Simulation summary

tetragonal Mn2CoGaN (manganese cobalt gallium nitride) (space group P4/mmm, #123) by DFT (PBE) => V/N 11 Å^3/atom
Y2Al3GaN6 (space group P1) by PET-OMat-S (machine-learned potential) => V/N 13 Å^3/atom
monoclinic Sc2Ge2Sb2Te3Se5 (space group Pm, #6) by rev-vdW-DF2 => V/N 27 Å^3/atom
orthorhombic Hf3WO8 (hafnium tungsten oxide) (space group Cmmm, #65) by DFT (PBE) => V/N 13 Å^3/atom
trigonal platinum disulphide (PtS2) (space group P-3m1, #164) by PBE+D3(BJ) => V/N 17 Å^3/atom; vs experiment: volume = 18.26 Å³/atom (diffraction)
trigonal In2PSb (space group P3m1, #156) by PET-OMat-S (machine-learned potential) => V/N 31 Å^3/atom
monoclinic KNa5Sb2O8 (space group P2, #3) by MACE-MPA-0+D3(BJ) (machine-learned potential) => V/N 13 Å^3/atom
Bi4SSeTe4 (space group C2/m) by PBE+D3(BJ) => V/N 31 Å^3/atom
orthorhombic Ba2Sn intermetallic (space group Pnma, #62) by PET-OMAD-S+D3(BJ) (machine-learned potential) (remark: doubtful: it relaxed to a cell whose proportions differ from the given one's by over 8%) => V/N 38 Å^3/atom
MnP-type platinum monogermanide by PET-MAD-S 1.6 (machine-learned potential) => V/N 16 Å^3/atom; vs experiment: volume = 16.08 Å³/atom (diffraction)
germanium (Ge) by SevenNet-l3i5 (machine-learned potential) => V/N 24 Å^3/atom; vs experiment: volume = 22.63 Å³/atom (298 K, diffraction)
red zinc diphosphide by DFT (PBEsol) => V/N 19 Å^3/atom; vs experiment: volume = 19.82 Å³/atom (diffraction)
tetragonal SrCdSbF (space group P4/nmm, #129) by PET-MAD-S 1.6 (machine-learned potential) => V/N 24 Å^3/atom
monoclinic NbWSe2S2 (space group Pm, #6) by GFN1-xTB (tight binding) => V/N 17 Å^3/atom
B2 ruthenium monoaluminide by DFT (PBE) => V/N 14 Å^3/atom; vs experiment: volume = 13.39 Å³/atom (diffraction)
rutile germanium oxide (space group P42/mnm, #136) by DFT (PBEsol) => V/N 9 Å^3/atom; vs experiment: volume = 9.26 Å³/atom (diffraction)
cubic manganese monosulfide (MnS) (space group Fm-3m, #225) by DFT-LDA => V/N 14 Å^3/atom; vs experiment: MnS (F-43m): volume = 21.95 Å³/atom (diffraction)
monoclinic NbSnS4 (niobium tin sulfide) (space group P2/m, #10) by PBE+D3(BJ) => V/N 21 Å^3/atom
monoclinic Ga2Al2SiO8 (space group Cm, #8) by SevenNet-0 (machine-learned potential) => V/N 10 Å^3/atom
orthorhombic PtNiSi2 (platinum nickel silicide) (space group Pmn21, #31) by DFT (PBE) => V/N 14 Å^3/atom
rhombohedral MgZnO2 (magnesium zinc oxide) (space group R3m, #160) by rigid-ion Morse (force field) => V/N 12 Å^3/atom
ScInSi2O7 (space group C2) by DFT (PBE) => V/N 12 Å^3/atom
monoclinic magnesium titanium trioxide (MgTiO3) (space group C2/m, #12) by MACE-MPA-0 (machine-learned potential) => V/N 12 Å^3/atom; vs experiment: MgTiO3 (R-3): volume = 10.26 Å³/atom (diffraction)
monoclinic MnFeGaAs (manganese iron gallium arsenide) (space group P21, #4) by DFT (PBEsol) => V/N 13 Å^3/atom
hexagonal IrCo3 intermetallic (space group P-6m2, #187) by PET-OMat-S (machine-learned potential) => V/N 12 Å^3/atom
monoclinic Sb2STe2 (space group C2/m, #12) by PET-OMat-S (machine-learned potential) => V/N 33 Å^3/atom
AlInGa2Zn2O8 (space group Pm) by MACE-MPA-0 (machine-learned potential) => V/N 11 Å^3/atom
tetragonal FeCo3PdNi3 intermetallic (space group P4mm, #99) by DFT (PBE) => V/N 12 Å^3/atom
monoclinic HfSnS3Se (space group Cm, #8) by PBE+D3(BJ) => V/N 23 Å^3/atom
cubic Si5C3 (space group P-43m, #215) by r2SCAN meta-GGA => V/N 13 Å^3/atom
monoclinic Ru2Ni2Cu intermetallic (space group C2/m, #12) by DFT (PBEsol) => V/N 12 Å^3/atom
orthorhombic nickel monoaluminide (NiAl) (space group Pmmn, #59) by EAM (force field) => V/N 12 Å^3/atom; vs experiment: NiAl (Pm-3m): volume = 11.96 Å³/atom (diffraction)